| compound | space group | case | method | result | experiment |
|---|---|---|---|---|---|
| hexagonal Pt9Sc5Si7 | P-6, #174 | wavelength: 633, thickness: 10 | r²SCAN, from the optical spectrum | free-carrier plasma energy 1.36 eV | - |
| rhombohedral NaSbS2 (sodium antimony disulfide) | R-3m, #166 | - | HSE | calculated bandgap energy 1.5 eV | NaSbS2 (monoclinic, C2/c): band gap = 1.73 eV (powder, 300 K, UV-Vis diffuse reflectance) |